Crystal & Symmetry & System & Functional & Remark & Result & measured \\
\hline
magnesium cadmium zinc oxide MgCdZnO$_{3}$ & P3m1 & -0.5% biaxial strain parallel to (0001) & LDA (VWN) & - & calculated minimum vertical band gap 0.539 eV & - \\
MnPtCu2 & I4/mmm & +4.5% uniaxial strain along [110] & BLYP & - & calculated VBM–CBM gap 0.00 eV & - \\
cadmium oxide & I4/m & - & GLLB-SC & - & calculated minimum vertical band gap 1.768 eV & CdO (Fm-3m): smallest direct gap 2.3 eV (approximate) \\
NbZrTi2N4 & Pmm2 & on the lattice of HfZrTi2N4 & DFT (PBEsol) & - & density of states N(E) averaged over approximately E$_{F}$ ± 0.2 eV 0.440 states/eV per atom & - \\
wurtzite beryllium sulfide & - & pressure: 3 GPa & r2SCAN meta-GGA & without LO-TO splitting & highest phonon wavenumber at q = 0 (without LO–TO splitting) 626 cm⁻¹ & - \\
silver gold aluminum oxide AgAuAl$_{2}$O$_{4}$ & P$\bar{6}$m2 & pressure: 2.5 GPa & TASK & - & calculated minimum vertical band gap 2.696 eV & - \\
ordered Al$_{0.5}$Ga$_{0.5}$P & P$\bar{4}$m2 & 3/3 superlattice & r2SCAN meta-GGA & - & theoretical density 3.227 g/cm3; average nearest-neighbor distance 2.366 Å; a-axis length 3.866 Å; unit-cell edge length c 16.39 Å; average distance d$_{avg}$ from Ga to the 4 nearest atoms 2.364 Å; average distance d$_{avg}$ from Al to the 4 nearest atoms 2.369 Å & - \\
barium copper oxide BaCu$_{2}$O$_{4}$ & I4$_{1}$/a & - & DFT-LDA & doubtful: it includes the strain energy of another functional's geometry & ΔE$_{f}$ -1.55 eV per atom & - \\
cadmium zinc indium oxide CdZn$_{2}$In$_{2}$O$_{6}$ & R3m & pressure: 2.5 GPa & HSE06 hybrid DFT & - & calculated minimum vertical band gap 2.102 eV & - \\
yttrium thallium tin iodide YTlSnI$_{6}$ & P312 & - & DFT (PBEsol) & - & calculated minimum vertical band gap 2.700 eV & - \\
ordered In$_{0.5}$Al$_{0.5}$P$_{0.75}$Sb$_{0.25}$ & R3m & - & HISS & - & V/N 24.8 Å³/atom & - \\
silver bismuthate & C2/m & - & DFT-LDA & - & V/N 14.7 Å³/atom & AgBiO3 (R-3): volume 14.81 Å³/atom (diffraction) \\